First-principles data

CaLa3Se4 (Pm-3m); r²SCAN+SOC; electronic DOS in a window of about ±0.4 eV centered on the Fermi energy: 0.511 states/eV per atom
MnNi₂Zn (Fm3̄m, cubic); r2SCAN; magnetic moment: 1.25 μB per atom
CaSnN₂ (I4̄2d, tetragonal), P on the N site, substituted fraction x = 1/16; PBEsol; calculated widest DOS gap near the Fermi level EF: 1.118 eV; calculated E_LUMO − E_HOMO: 1.118 eV [measured: undoped CaSnN2 (R-3m): band gap 2.3 eV (UV-vis diffuse reflectance)]
Pt₅Pd₂Zn (Pbam, orthorhombic), Fe on the Pd site, substituted fraction x = 1/8; HSE06 (remark: doubtful); energy of substitution: -1.54 eV